crystal & symmetry & system & theory & result & measured \\
\hline
Lu$_{2}$In & P6$_{3}$/mmc & - & r²SCAN & near-Fermi-level density of states (DOS, window half-width ≈ 0.2 eV) 1.022 states/eV per atom; directionally averaged bare plasma frequency 3.521 eV; in-plane Drude plasma frequency 2.997 eV; free-carrier plasma energy in the c direction 4.386 eV; orientation-averaged ρλ product 15.37 10⁻¹⁶ Ω m²; ρ$_{0λ}$ within the basal plane 20.61 10⁻¹⁶ Ω m² & - \\
Zr$_{2}$CoNi & P2$_{1}$/m & +1% (001) biaxial strain, out-of-plane dimension fixed & r²SCAN & near-Fermi-level density of states (DOS, window half-width ≈ 0.2 eV) 0.833 states/eV per atom; ΔE vs. the undeformed cell 3.344 meV/atom; ⟨σ$_{∥}$⟩ (tension positive) 3.182 GPa & - \\
Mg2Hf4CN & P-3m1 & on the lattice of Mg2Ti4CN & SCAN & near-Fermi-level density of states (DOS, window half-width ≈ 0.2 eV) 0.653 states/eV per atom & - \\
D019 MoRh$_{3}$ & P6$_{3}$/mmc & - & HSE06 & near-Fermi-level density of states (DOS, window half-width ≈ 0.2 eV) 0.622 states/eV per atom & - \\
CaFeMnP2 & I-4m2 & - & LDA & near-Fermi-level density of states (DOS, window half-width ≈ 0.2 eV) 0.892 states/eV per atom & - \\
Pd$_{2}$AuIn & P4/mmm & - & PBEsol & near-Fermi-level density of states (DOS, window half-width ≈ 0.2 eV) 0.179 states/eV per atom; shear modulus (VRH average) 61.28 GPa; Hill Young's modulus E$_{H}$ 163.8 GPa; elastic stiffness coefficient c$_{11}$ 226.5 GPa; elastic stiffness coefficient c$_{12}$ 128.4 GPa; elastic stiffness coefficient c$_{13}$ 143.5 GPa & - \\
Ti$_{2}$RuMoN$_{4}$ & P$\bar{6}$m2 & at the lattice parameters of Ti$_{2}$NbMoN$_{4}$ & r²SCAN & near-Fermi-level density of states (DOS, window half-width ≈ 0.2 eV) 0.569 states/eV per atom & - \\
ScPd$_{2}$ZnGa$_{2}$ & P$\bar{3}$m1 & at the lattice parameters of ScPd$_{2}$AgGa$_{2}$ & N12 & near-Fermi-level density of states (DOS, window half-width ≈ 0.2 eV) 0.545 states/eV per atom & - \\
Ga$_{2}$AlAsSb$_{2}$ & I$\bar{4}$m2 & -3% [110] uniaxial strain & WC & near-Fermi-level density of states (DOS, window half-width ≈ 0.2 eV) 0.363 states/eV per atom & - \\
RhIr2Mg3 & P4/mmm & - & TPSS & near-Fermi-level density of states (DOS, window half-width ≈ 0.2 eV) 0.708 states/eV per atom & - \\
HfZr$_{2}$CN$_{2}$ & Imm2 & - & r²SCAN & near-Fermi-level density of states (DOS, window half-width ≈ 0.2 eV) 0.269 states/eV per atom; directionally averaged bare plasma frequency 6.841 eV; orientation-averaged ρλ product 9.785 10⁻¹⁶ Ω m² & - \\
Y$_{4}$AsP$_{2}$Se & P2/m & (001)-plane biaxial strain: +1.5% & r²SCAN & near-Fermi-level density of states (DOS, window half-width ≈ 0.2 eV) 0.213 states/eV per atom; ΔE vs. the undeformed cell 5.375 meV/atom; ⟨σ$_{∥}$⟩ (tension positive) 2.391 GPa & - \\
CuGaAl & F$\bar{4}$3m & - & r2SCAN+rVV10 & near-Fermi-level density of states (DOS, window half-width ≈ 0.2 eV) 0.254 states/eV per atom; avg. Fermi velocity v$_{F}$ 12.55 10⁵ m/s & - \\
VMoSi & Ima2 & - & AM05 & near-Fermi-level density of states (DOS, window half-width ≈ 0.2 eV) 0.952 states/eV per atom & - \\
Nb$_{2}$CSi & Pmn2$_{1}$ & - & r²SCAN & near-Fermi-level density of states (DOS, window half-width ≈ 0.2 eV) 0.348 states/eV per atom & - \\
ScHf3N4 & Pm-3m & - & AM05 & near-Fermi-level density of states (DOS, window half-width ≈ 0.2 eV) 0.263 states/eV per atom & - \\
Mg2Pd3As & R-3m & - & r²SCAN & near-Fermi-level density of states (DOS, window half-width ≈ 0.2 eV) 0.487 states/eV per atom & - \\
TaPt2 & Immm & at 6 GPa & r2SCAN+SOC & near-Fermi-level density of states (DOS, window half-width ≈ 0.2 eV) 0.493 states/eV per atom; avg. Fermi velocity v$_{F}$ 6.187 10⁵ m/s & - \\
TiNbSn$_{2}$As$_{2}$ & P4mm & - & PBEsol & near-Fermi-level density of states (DOS, window half-width ≈ 0.2 eV) 0.333 states/eV per atom; shear modulus (VRH average) 60.43 GPa; Hill Young's modulus E$_{H}$ 154.4 GPa; elastic stiffness coefficient c$_{11}$ 188.9 GPa; elastic stiffness coefficient c$_{12}$ 109.2 GPa; elastic stiffness coefficient c$_{13}$ 50.71 GPa & - \\
Rh$_{5}$Sn & Cmmm & - & HSE12 & near-Fermi-level density of states (DOS, window half-width ≈ 0.2 eV) 0.582 states/eV per atom & - \\
MgZnGa & I4mm & - & r²SCAN & near-Fermi-level density of states (DOS, window half-width ≈ 0.2 eV) 0.316 states/eV per atom; avg. Fermi velocity v$_{F}$ 13.19 10⁵ m/s; directionally averaged bare plasma frequency 9.947 eV; in-plane Drude plasma frequency 10.38 eV; free-carrier plasma energy in the c direction 9.022 eV; orientation-averaged ρλ product 7.588 10⁻¹⁶ Ω m² & - \\
HfNbV$_{2}$C$_{4}$ & P2/m & at the lattice parameters of HfNbTi$_{2}$C$_{4}$ & v2-sregTM & near-Fermi-level density of states (DOS, window half-width ≈ 0.2 eV) 0.494 states/eV per atom & - \\
L10 NiFe & - & +3% [100] uniaxial strain & TPSS & near-Fermi-level density of states (DOS, window half-width ≈ 0.2 eV) 0.636 states/eV per atom; avg. Fermi velocity v$_{F}$ 4.555 10⁵ m/s; degree of spin polarisation around E$_{F}$ -49.95 %; largest local spin magnetic moment μ$_{spin}$ 2.649 μ_B; stress along the uniaxial loading direction (positive for tension) 8.599 GPa & unstrained NiFe (alloy, Fm-3m): ordered moment = 2.6 μB (for Fe, neutron diffuse scattering) \\
ZrNiCuSi$_{2}$ & I$\bar{4}$m2 & -1.2% [100] uniaxial strain & r2SCAN+rVV10 & near-Fermi-level density of states (DOS, window half-width ≈ 0.2 eV) 0.263 states/eV per atom & - \\